Calculated properties

B1 barium selenide, +2.4% biaxial strain in the (001) plane by GGA-PBEsol (remark: without LO-TO splitting) -> highest zone-center phonon 117 cm⁻¹; vs experimental value: unstrained BaSe (Fm-3m): highest zone-centre phonon 100 cm⁻¹ (infrared reflection TO mode)
delta1-molybdenum mononitride by SevenNet-0 (machine-learned potential) (remark: without LO-TO splitting) -> highest zone-center phonon 374 cm⁻¹
hcp lithium metal (space group P6₃/mmc), +2% uniaxial strain along [11-20], other dimensions held by PET-MAD-S 1.6 (machine-learned potential) (remark: without LO-TO splitting) -> highest zone-center phonon 297 cm⁻¹
NbZnLa₂O₆ (space group P4/mmm) by PET-OMat-S (machine-learned potential) (remark: without LO-TO splitting) -> highest zone-center phonon 649 cm⁻¹
potassium hexachloroniobate(V) (space group F4̄3m), +2.4% biaxial strain in the (001) plane, other dimensions held by LDA (remark: without LO-TO splitting) -> highest zone-center phonon 373 cm⁻¹
4H-silicon carbide, +2% biaxial strain in the (0001) plane, other dimensions held by GGA-PBE (remark: without LO-TO splitting) -> highest zone-center phonon 871 cm⁻¹; vs experimental value: unstrained SiC (3-layer polytype, F-43m): highest zone-centre phonon 795 cm⁻¹ (Raman)
In2STe2, sheet by PBE+D3(BJ) (remark: without LO-TO splitting) -> highest zone-center phonon 248 cm⁻¹
ordered AlTe₀.₂₅Se₀.₂₅S₀.₅ (space group P3m1) by PBE+D3 (remark: without LO-TO splitting) -> highest zone-center phonon 466 cm⁻¹
2H-Si₀.₅Ge₀.₅ by r²SCAN (remark: without LO-TO splitting) -> highest zone-center phonon 412 cm⁻¹; vs experimental value: Si0.5Ge0.5 (diamond-type random alloy, Fd-3m): highest zone-centre phonon 490 cm⁻¹ (film, 300 K, Raman scattering)
TaNbC2 (space group P-6m2) by GGA-PBEsol (remark: without LO-TO splitting) -> highest zone-center phonon 695 cm⁻¹
hcp Y (space group P63/mmc) by r²SCAN (remark: without LO-TO splitting) -> highest zone-center phonon 159 cm⁻¹
GaY₅N₆ (space group P6̄m2) by PET-OMAD-S (machine-learned potential) (remark: without LO-TO splitting) -> highest zone-center phonon 712 cm⁻¹
SnPtSe2S2, sheet, +3% biaxial strain in its plane by GGA-PBE (remark: without LO-TO splitting) -> highest zone-center phonon 310 cm⁻¹
GaAl2As3 (space group I-4m2), -2% biaxial strain in the (001) plane by GGA-PBE (remark: without LO-TO splitting) -> highest zone-center phonon 388 cm⁻¹
Ga2AlAs3 (space group Imm2), +1.6% biaxial strain in the (001) plane by GFN1-xTB (tight binding) (remark: without LO-TO splitting) -> highest zone-center phonon 313 cm⁻¹
calcium chloride (space group R3̄m) by rev-vdW-DF2 (remark: without LO-TO splitting) -> highest zone-center phonon 233 cm⁻¹